TlHoSe2 (space group R-3m) by HSE06+D3 (remark: 4f levels left out) -> theoretical E_gap 1.56 eV
Au1 O2 Pd1 (space group Pmmm) by r2SCAN -> magnetization M 0.00 μB per atom
Bi1 Nb2 O6 (space group Pmc2₁) by r2SCAN (remark: with spin-orbit coupling) -> energy relative to competing phases 140 meV/atom
Hg1 O3 V1 (space group P-1), (111) facet by r2SCAN+rVV10 (remark: perhaps lowered by a distortion) -> E_surf 0.64 J/m2
Au1 Mg1 Te2 (space group P-3m1), (01-11) facet by r2SCAN+rVV10 (remark: perhaps lowered by a distortion) -> E_surf 0.27 J/m2
Be2 S3 Sb2 Sr4 (space group P-3m1), (0001) facet by r2SCAN+rVV10 -> ionization potential (IP) 5.34 eV
W2CoIn (space group I4/mmm) by r2SCAN -> magnetization M 0.00 μB per atom
Al1 As2 Cs2 Li1 (space group Cmce) by r2SCAN+rVV10 -> shear elastic modulus 19 GPa, Young's modulus of elasticity 45 GPa
K4 Sc14 Se21 (space group C2/m) by LDA -> crystal density 4.36 g cm⁻³, energy relative to competing phases 33 meV/atom, D(EF) 0.26 per eV per atom
Ag1 Cu1 S4 W1 (space group I222), interstitial H atom by the study of a defect (r2SCAN+rVV10, against HSE06's band edges) -> defect formation enthalpy at mid-gap EF under the growth conditions most favourable to the defect 1.73 eV
2H-TaS₂ (space group P6₃/mmc) by r2SCAN+rVV10 -> formation enthalpy -1.21 eV atom⁻¹; vs experiment: formation enthalpy = -354 kJ/mol (powder, Kubaschewski's thermochemical tables)
S3 Sb1 Sc1 (space group Pnma) by HSE06+D3 -> volume per atom 21.7 Å^3/atom
C1 Ge1 Ta2 (space group P6₃/mmc), neutral Ge vacancy defect by r2SCAN -> total magnetic moment change ΔM upon vacancy formation 0.00 μB
B1 Ni9 Y2 (space group P6/mmm) by r2SCAN -> shear elastic modulus 78 GPa, Young's modulus of elasticity 204 GPa
KBa2AsO (space group Pnma) by r2SCAN+rVV10 -> crystal density 4.73 g cm⁻³, energy relative to competing phases 28 meV/atom, cohesive energy of the solid 3.97 eV atom⁻¹
Hf2 Ni12 P7 (space group P-6) by r2SCAN -> shear elastic modulus 79 GPa, Young's modulus of elasticity 210 GPa
Ba1 K1 O18 Si6 Ta2 (space group P312) by r2SCAN -> formation enthalpy -3.03 eV atom⁻¹
Cu1 P3 Si2 (space group Imm2) by r2SCAN -> formation enthalpy -0.27 eV atom⁻¹
Li2ZnGeC6 (space group P-6m2), (0001) surface by r2SCAN -> E_surf 0.06 J/m2
Cu2 Mo3 Se8 Ti1 (space group R-3m) by r2SCAN+rVV10 -> volume per atom 18.8 Å^3/atom
B2 Ir2 Ru1 (space group P6₃/mmc), (20-21) facet by r2SCAN -> WF 5.12 eV
CdSnSe2 (space group Pnma) by PBEsol -> theoretical min. direct gap 1.45 eV
In1 Li1 Mg14 S15 Se1 (space group Cm) by HSE06 -> formation enthalpy -1.50 eV atom⁻¹
Hg1 I3 Li1 (space group P1) by r2SCAN+rVV10 -> magnetization M 0.00 μB per atom